Simulation summary

pyrite iron disulfide (space group Pa-3) was studied in DFT (r2SCAN), where its V/N equals 13.2 A^3/atom. Measurements on FeS2 (Pa-3) find a volume of 13.25 Å³/atom (diffraction).

Sr3Bi4Sb2O18 (space group P321) was studied in r2SCAN+rVV10, where its shear modulus G equals 42 GPa and its modulus of elasticity equals 110 GPa.

Within DFT (r2SCAN), AgIn5S8 (space group F-43m) is found to have a V/N of 23.0 A^3/atom.

ScCuSi (space group Pnma) was studied in DFT (r2SCAN), where its V/N equals 15.5 A^3/atom.

lithium thiogallate (LiGaS2) (space group P-4m2) was studied in hybrid DFT (HSE06), where its computed Eg equals 3.43 eV. As measured, LiGaS2 (Pna21) has an optical gap of 4.02 eV (at 80 K, from a Tauc plot of absorption, on a single crystal).

Within r2SCAN+rVV10, the (100) surface of Cs6Pb5InBr18 (space group P1) is found to have a surface energy of 0.25 J/m2.

Within DFT (r2SCAN), Heusler Fe2TiGa is found to have a maximum local magnetic moment of 2.56 Bohr magnetons, a saturation magnetisation μ_0M_s of 0.81 T and a magnitude of the spin polarisation of the Fermi-level density of states of 67 %.

Within DFT (r2SCAN), CoNi3Pt2 (space group P-1) is found to have a maximum local magnetic moment of 2.13 Bohr magnetons, a saturation magnetisation μ_0M_s of 0.79 T, a magnitude of the spin polarisation of the Fermi-level density of states of 60 % and a magnetic energy difference ΔE = E_other − EFM (lowest-energy other order) of 37 meV per magnetic atom.